First-principles data

crystal; symmetry; case; theory; remark; cell volume per atom [Å³/atom]; measured
Cs2K2OI2; I4/mmm; -; r²SCAN+D3(BJ); -; 39.2; -
TiMo2RuN4; P-3m1; -; r2SCAN meta-GGA; -; 9.9; -
KRhSe2; R3m; -; rev-vdW-DF2; -; 23.4; -
Cs4TlCl5; I4; -2.4% axial strain in the [100] direction; SevenNet-l3i5+D3(BJ) (machine-learned potential); -; 39.7; -
Zn2STe; R3m; -; r2SCAN meta-GGA; -; 23.9; -
WTaTiC3; P-6; -; AM05; -; 10.7; -
Pd2CuAl3; P4/mmm; -; r²SCAN+rVV10; -; 13.7; -
rutile SnO2; -; (100)-plane biaxial strain: -0.75%; HSE06 hybrid DFT; -; 12.0; unstrained SnO2 (P42/mnm): volume 11.92 Å³/atom (diffraction)
HfNb2Mo3; P4/mmm; -; r2SCAN meta-GGA; -; 17.2; -
YRh2B2C; Fmmm; -; HSE06 hybrid DFT; -; 12.1; -
Ca2ScNbO6; Fm-3m; -; r2SCAN meta-GGA; -; 12.8; -
InB4NAs4; R3m; -; HSE06 hybrid DFT; -; 14.1; -
Li2CdSiSe2STe; Cm; (001)-plane biaxial strain: +1.6%; r2SCAN meta-GGA; -; 24.8; -
GaBiO4; Cmmm; -; DFT (PBEsol); -; 11.8; -
ZrFeRhGa; F-43m; -0.75% biaxial strain in the (001) plane; r2SCAN meta-GGA; -; 14.4; -
Hf2MoPd; P4/mmm; -; HSE06 hybrid DFT; -; 18.2; -
Lu2NiZn; Fm-3m; -; r²SCAN+rVV10; -; 18.8; -
CuAg2Al; I4/mmm; -; HSE06 hybrid DFT; doubtful: it relaxed to a cell whose proportions differ from the given one's by over 8%; 15.5; -
wurtzite BP; P63mc; -; PET-OMat-S (machine-learned potential); -; 11.8; BP (F-43m): volume 11.77 Å³/atom (diffraction)
YTiRu2; P4/mmm; -; PET-OMat-S (machine-learned potential); -; 17.1; -
CsNbI6; R-3m; -; WC; -; 46.6; -
rock-salt NaCl; Fm-3m; -; DFT-LDA; -; 20.5; volume 22.43 Å³/atom (diffraction)
GeSiC2; P-4m2; +2.4% biaxial strain in the (001) plane; PBEsol+D3(BJ); -; 11.3; -
In3GaAlN5; R3m; -; B3LYP; -; 14.0; -